First-principles data

| formula | space group | system | method | remark | result | experiment |
|---|---|---|---|---|---|---|
| AlB2P2As | #119 | (100)-plane biaxial strain: +1.5% | GGA-PBEsol | without LO-TO splitting | top optical phonon 679 cm-1 | - |
| Zr2VAl3 | #166 | uniaxial [0001] strain of +1.2% | PET-OMat-S (machine-learned potential) | - | energy relative to the unstrained cell 1.096 meV/atom; uniaxial stress, positive in tension 1.721 GPa | - |
| Ca2AuZn3 | R-3m | - | TPSS | - | volume 19.7 Å³/atom | - |
| Rb2TlGaSe6 | Cm | - | LDA | - | volume 29.0 Å³/atom | - |
| SnZnO2 | #186 | - | r2SCAN+rVV10 | - | volume 15.1 Å³/atom | - |
| ZrTiPdPtSi2 | #24 | - | GGA-PBEsol | doubtful | static permittivity 22.9 | - |
| VFeO3 | #146 | - | HSE | - | largest spin moment on one atom 4.089 μB | - |
| La4SnSe3 | #139 | uniaxial [100] strain of +1.6% | r²SCAN | - | lowest optical phonon at the zone centre (negative if imaginary) 66.61 cm⁻¹ | - |
| Ga2In2AlN5 | #166 | - | HSE | - | lowest optical phonon at the zone centre (negative if imaginary) 87.11 cm⁻¹ | - |
| Mg2Ti4CN | #164 | - | optB86b-vdW | - | volume 14.9 Å³/atom | - |
| InGa5P3Sb3 | #156 | (11-20)-plane biaxial strain: -3% | r²SCAN | - | lattice constant a 4.058 Å; lattice constant c 20.01 Å; density 5.231 g/cm³; mean distance to the nearest neighbour 2.447 Å; shortest distance from Ga to its first shell of neighbours 2.326 Å; longest distance from Ga to its first shell of neighbours 2.608 Å | - |
| In2NP | #156 | (0001)-plane biaxial strain: +1.5% | GGA-PBEsol | - | energy relative to the unstrained cell 3.673 meV/atom; mean in-plane stress, positive in tension 1.929 GPa | - |
| Y2ZrScP2 | #71 | (001)-plane biaxial strain: -1.6% | r²SCAN | - | density of states within about 0.2 eV of the Fermi level 1.013 states/eV per atom; energy relative to the unstrained cell 6.209 meV/atom; mean in-plane stress, positive in tension -3.104 GPa | - |
| Cr2FeAl | #47 | (001)-plane biaxial strain: +2.4% | SCAN+rVV10 | doubtful | net moment 0.37 μB/atom | - |
| Sr3InO | #221 | at the lattice parameters of Ba3InO | SevenNet-0 (machine-learned potential) | - | lowest optical phonon at the zone centre (negative if imaginary) -82.36 cm⁻¹ | - |
| wurtzite-derived Mg2SbN3 | Cmc21 | - | r²SCAN | without LO-TO splitting | top optical phonon 747 cm-1 | - |
| HfMgB4 | #191 | (1,1) superlattice | GGA-PBEsol | - | energy of formation -0.57 eV/atom | - |
| Ir2Ni | #164 | - | HISS | - | calculated band gap 0.00 eV | - |
| BeCN2 | I-4m2 | at 2.5 GPa | HSE | - | change in volume -2.095 % | - |
| MgZnO2 | #129 | under uniaxial strain of +3% in the [100] direction, other dimensions fixed | rMS-RPBEl | - | calculated band gap 1.92 eV | Mg0.5Zn0.5O (alloy): band gap = 4.5 eV (film, metastable solid solution) |
| Cu4As | I4/m | +2.4% uniaxial strain along [110] | GGA-PBEsol | - | calculated band gap 0.00 eV | - |
| Be2GeSiP4 | #82 | - | GGA-PBEsol | - | mean electron mass 0.32 m_e | - |
| Y2SiMoO8 | #82 | +2.4% equibiaxial strain in (001), other strain components zero | r²SCAN | - | mean distance to the nearest neighbour 1.835 Å; shortest distance from Mo to its first shell of neighbours 1.786 Å; longest distance from Mo to its first shell of neighbours 1.786 Å | - |
| AlB2-type MnB2 | #191 | uniaxial [1-100] strain of +0.75% | HSE | - | volume 8.3 Å³/atom | unstrained MnB2 (P6/mmm): volume = 7.93 Å³/atom (diffraction) |
| InGa3AlN5 | #160 | +1.6% equibiaxial strain in (0001), other strain components zero | r²SCAN | - | lowest optical phonon at the zone centre (negative if imaginary) 70.77 cm⁻¹ | - |
| SrZnOS | #186 | at the lattice parameters of BaZnOS | r²SCAN | - | mean distance to the nearest neighbour 2.198 Å | - |
| tetragonal PtS | - | at 6 GPa | HSE | - | volume 17.9 Å³/atom | PtS (P42/mmc) at ambient pressure: volume = 18.36 Å³/atom (diffraction) |
| AuAsS | #62 | - | vdW-DF-cx | - | density of states within about 0.4 eV of the Fermi level 0.138 states/eV per atom | - |
| thortveitite-type Zn2P2O7 | - | - | optB88-vdW+U | - | volume 10.5 Å³/atom | Zn2P2O7 (C2/c): volume = 11.02 Å³/atom (350 K, diffraction) |
| Mg2CdZnSe4 | Cm | -0.8% biaxial strain in the (001) plane | GGA-PBEsol | - | lowest optical phonon at the zone centre (negative if imaginary) 40.99 cm⁻¹; mean electronic relative permittivity 5.936; long-wavelength refractive index (mean over directions) 2.436 | - |
| CdPb3Ga4O10 | #1 | - | SevenNet-0 (machine-learned potential) | - | energy of formation -1.48 eV/atom | - |
| B2AsP | #115 | - | LDA | - | volume 12.3 Å³/atom | - |